At the BLYP level, B6 Ba2 H4 O13 (P21, #4) shows a lattice constant a of 7.049 Å, a lattice constant b of 8.870 Å, a lattice constant c of 8.715 Å and a cell angle β of 101.01 degrees.

At the r2SCANh level, CdCl2-type NiCl2 shows a lattice constant a of 3.475 Å and a lattice constant c of 18.040 Å. Experimentally, it has a = 3.47 Å.

At the optB88-vdW level, hexagonal close-packed Re shows a lattice constant a of 2.780 Å and a lattice constant c of 4.480 Å. Measurements on Re (P63/mmc) find a = 2.76, c = 4.458 Å (293 K).

According to revPBE, delafossite CuAlO2 (R-3m, #166) has a lattice constant a of 2.903 Å and a lattice constant c of 17.205 Å. Measurements on it find a = 2.86 Å (delafossite).

At the PBEsol level, Cl2 Mo1 O1 (C2/m, #12) shows a lattice constant a of 13.692 Å, a lattice constant b of 3.753 Å, a lattice constant c of 6.463 Å and a cell angle β of 105.12 degrees. Measurements on Cl2 Mo1 O1 (C2/m) find a = 12.721, b = 3.755, c = 6.524 Å (monoclinic NbOCl2-type layered, on the paper's own axes).

According to rev-vdW-DF2, 1T-ZrS2 (P-3m1, #164) has a lattice constant a of 3.657 Å and a lattice constant c of 5.820 Å. Experiment gives it a = 3.662, c = 5.813 Å (octahedral coordination).

According to optB88-vdW, Br3 Cs1 Mn1 (P63/mmc, #194) has a lattice constant a of 7.588 Å and a lattice constant c of 6.390 Å. Measurements on Br3 Cs1 Mn1 (P63/mmc) find a = 7.609 Å (CsNiCl3 type).

According to revPBE+D3, Cu1 Mn1 O2 (C2/m, #12) has a lattice constant a of 5.540 Å, a lattice constant b of 2.863 Å, a lattice constant c of 5.922 Å and a cell angle β of 102.95 degrees. Measurements on it find a = 5.592, b = 2.883, c = 5.892 Å (on the paper's own axes).

At the MS2 level, NaBrO3 (P213) shows a lattice constant a of 6.691 Å. Measurements on NaBrO3 (P213) find a = 6.705 Å (cubic, 300 K).

According to vdW-DF3-opt2, LiGaSe2 (Pna21) has a lattice constant a of 6.892 Å, a lattice constant b of 8.236 Å and a lattice constant c of 6.601 Å. When LiGaSe2 (Pna21) is measured, a = 6.832, b = 8.237, c = 6.535 Å (diffraction, on the paper's own axes).

At the optB86b-vdW level, CdSiO3 (P21/c) shows a lattice constant a of 6.995 Å, a lattice constant b of 7.315 Å, a lattice constant c of 15.125 Å and a cell angle β of 94.72 degrees. Experiment gives CdSiO3 (P21/c) a = 6.946, b = 7.256, c = 15.07 Å (on the paper's own axes).

According to r2SCAN+D3, ZnSc2S4 thiospinel has a lattice constant a of 10.438 Å. As measured, ZnSc2S4 (Fd-3m) has a = 10.483 Å (spinel).